Calculated properties

hexagonal Ni<sub>3</sub>Sn(10-10) slab, film 13.6 angstroms in thickness; HSE03; work function φ 4.4 eV
rhombohedral TiTe<sub>2</sub> (R-3m, #166), 2D form, 4L; HSE06+D3(BJ); work function φ 4.8 eV [experiment: TiTe2 (1T-CdI2 type, P-3m1): work function = 5.5 eV ((001) face, very-low-energy electron diffraction)]
tetragonal Y<sub>4</sub>AuAl<sub>3</sub>(110) slab (P4/mmm, #123), film 10.1 angstroms in thickness; r2SCAN+SOC; work function φ 3.4 eV
GaGe<sub>2</sub>Bi, thin film exposing the (110) face, approx. thickness 8 Å, Sn instead of the outermost Bi; hybrid DFT (HSE06); work function φ 4.3 eV
LaScGa2 (Fm-3m), (110) surface, 10.0 Å film; DFT-LDA; work function φ 3.5 eV
tetragonal BaCo<sub>2</sub>Ge<sub>2</sub>(100) slab (I4/mmm, #139), film 9.9 angstroms in thickness; DFT (r2SCAN); work function φ 3.7 eV
tetragonal MgTaIr<sub>2</sub>(110) slab (P4/mmm, #123), film 6.3 angstroms in thickness; DFT (PBEsol); work function φ 4.7 eV
orthorhombic Ti<sub>4</sub>Ni<sub>2</sub>P<sub>3</sub>(010) slab (Amm2, #38), film 16.1 angstroms in thickness; DFT (r2SCAN) (remark: doubtful: the smearing may have much effect on the result); work function φ 3.7 eV
trigonal PtNi<sub>5</sub>(10-10) slab (P-3m1, #164), film 4.4 angstroms in thickness; hybrid DFT (HSE06); work function φ 4.4 eV
BaAu2InBi (I-4m2), (100) surface, 7.0 Å film; DFT (r2SCAN); work function φ 3.7 eV
VTe5, P substituting for Te (6-fold site) in a sheet, 1 in 30; HSEsol (remark: doubtful: this k-mesh is coarse for a metal); work function φ 4.7 eV
rhombohedral Sc<sub>4</sub>S(10-11) slab (R-3m, #166), film 11.7 angstroms in thickness; hybrid DFT (HSE06); work function φ 2.7 eV
SrMg2PtGe (I4mm), (100) surface, 4.4 Å film; SG4; work function φ 2.7 eV
ScZr2Zn3 (P4/mmm), (101) surface, 12.4 Å film; DFT (r2SCAN); work function φ 3.6 eV
tetragonal YB<sub>2</sub>C<sub>2</sub>(101) slab (I4/mcm, #140), film 8.5 angstroms in thickness; WC; work function φ 3.2 eV
GeSi3C (R-3m), (11-20) surface, 7.2 Å film; mBEEF; work function φ 5.1 eV